First-principles data

Crystal  Space group  Case  measured  Theory  Remark  Result
trigonal TiPt2S2Se4  P3m1  -0.5% isotropic strain within the (0001) plane  -  optB88-vdW  -  electronic density of states near the Fermi level (within about 0.2 eV) 0.242 states/eV per atom
β-indium monoselenide  P63/mmc  +1% uniaxial strain parallel to [1-100]  unstrained InSe (P63/mmc): a = 4, c = 16.62 Å (powder, X-ray diffraction); unstrained InSe (hexagonal, P63/mmc): density 5.55 g/cm³  HSE06+D3  -  lattice parameter along the a axis 4.055 Å; c 17.18 Å; calculated density 5.297 g/cm3; average nearest-neighbour interatomic distance 2.641 Å; shortest In–neighbor distance in the first coordination shell 2.641 Å; longest In–neighbour distance in the first coordination sphere 2.790 Å
SrGe4Se5  Immm  -  -  PBEsol  -  direction-averaged hole mass mh (harmonic mean) 0.102 m_0
tetragonal YAu2Si2  I4/mmm  -  -  BEEF-vdW  -  heat of formation -0.48 eV/atom
orthorhombic ordered BeHg0.5Zn0.5Te2  Pmm2  -  -  PET-OMAD-S (machine-learned potential)  without LO-TO splitting  top zone-centre optical mode 452 cm^-1
monoclinic KSbS2  C2/c  uniaxial ε_[010] = +1.5%, ε⊥ = 0  unstrained KSbS2 (C2/c): band gap 1.67 eV (polycrystal, 300 K, database entry flagged as not calculated)  B1WC  -  calculated Eg^dir 2.503 eV
orthorhombic NbTi2MoB4  Amm2  with the lattice vectors of NbW2MoB4  -  PBEsol  -  electron-phonon coupling strength λ 0.222; electron mean free path at room temperature 11.98 nm
tetragonal TaNi2Si2  I4/mmm  -  -  PBEsol  -  single-crystal elastic constant C33 336.1 GPa; single-crystal elastic constant C44 90.55 GPa; Poisson's ratio from the Hill-averaged bulk and shear moduli 0.330; longitudinal sound velocity vl (polycrystalline) 5.938 km s⁻¹; vt (polycrystal) 2.994 km s⁻¹; θD from the mean sound velocity 429.7 K
monoclinic lithium tantalate  C2/m  -  LiTaO3 (R3c): smallest direct gap 4.9 eV (298 K)  r²SCAN  -  calculated Eg^dir 4.184 eV
anti-ReO3 copper(I) nitride  -  +1.5% isotropic strain within the (001) plane  unstrained Cu3N (Pm-3m): volume 13.87 Å³/atom (diffraction)  PBEsol+U  -  volume 13.5 A^3/atom
monoclinic InAlTe3  Cc  -  -  PBEsol  -  θD from the mean sound velocity 168.7 K
orthorhombic CaMgS2  Cmcm  -  -  PBEsol  -  volume 21.8 A^3/atom
tetragonal ordered Ge0.5Sn0.5S2  I-4  -  -  PET-MAD-S 1.6 (machine-learned potential)  without LO-TO splitting  top zone-centre optical mode 386 cm^-1
trigonal MoVS2Se2  P3m1  P = 1 GPa  -  optB86b-vdW  -  electronic density of states near the Fermi level (within about 0.2 eV) 0.323 states/eV per atom; degree of spin polarisation around EF -35.61 %; maximum atom-resolved spin moment 0.705 μ_B
BaPb3Ga4O10  P1  -  -  CAM-B3LYP  -  calculated Eg^dir 6.504 eV
Sc2InYN4  R-3m  -  -  PBEsol  -  θD from the mean sound velocity 644.3 K
monoclinic V4Cr2N3  C2  -  -  PBEsol+SOC  -  electronic density of states near the Fermi level (within about 0.2 eV) 0.845 states/eV per atom
K2Ag2TiS4  C222  -  -  HSE12s+SOC  without LO-TO splitting  top zone-centre optical mode 426 cm^-1
L10 manganese aluminum  -  -0.8% isotropic strain within the (110) plane  -  SevenNet-l3i5 (machine-learned potential)  -  volume 13.1 A^3/atom
monoclinic ordered Rb2PdSe0.5S1.5  Cm  -  -  HSE06  doubtful  electron effective mass 0.69 m_0
hexagonal Ba2AuCuP2  P-6m2  -  -  LDA  -  heat of formation -0.86 eV/atom
rhombohedral ordered Sn0.4Ge0.6S0.4Se0.6  R3m  -  -  PBEsol  doubtful: it relaxed to a cell whose proportions differ from the given one's by over 8%  lowest q = 0 optical phonon frequency ν_opt (minus sign if imaginary) 19.24 cm^-1
rhombohedral ordered SnSe0.5S1.5  R-3m  +1.2% isotropic strain within the (0001) plane  -  r²SCAN  -  ΔE vs. the undeformed cell 2.069 meV/atom; mean biaxial stress (tension positive) 1.101 GPa
orthorhombic LaScSe2O2  Aea2  -  -  PBEsol  doubtful: the cell and its end members may not have kept one structure  ΔH_mix relative to ScSeO (Cmce) and LaSeO (Cmce) 55.95 meV/atom
orthorhombic RhCu5  Cmmm  [100], [001] shear strain component = +1.8%  -  r²SCAN  -  average nearest-neighbour interatomic distance 2.520 Å; shortest Rh–neighbor distance in the first coordination shell 2.562 Å; longest Rh–neighbour distance in the first coordination sphere 2.613 Å
monoclinic AsS2  C2  -  -  SCAN+rVV10  -  volume 23.4 A^3/atom
monoclinic ordered Mo0.5W0.5Se0.5S1.5  Cm  -  -  HSE06+D3(BJ)  -  calculated band gap 1.20 eV
GaSeF  C2/m  -  -  r²SCAN+D3(BJ)  -  heat of formation -1.57 eV/atom
monoclinic Hg2OS  Cm  -  -  HSE06  -  calculated band gap 0.00 eV
SrCaZnAs2  Cmc21  +1.6% biaxial strain in the (100) plane, other dimensions held  -  r²SCAN  without LO-TO splitting  top zone-centre optical mode 247 cm^-1
tetragonal ordered Ba0.5Sr0.5O  P4/mmm  -  -  r²SCAN  -  heat of formation -2.82 eV/atom
trigonal KIrTe2  P-3m1  -  -  RPA@r²SCAN  -  heat of formation -0.63 eV/atom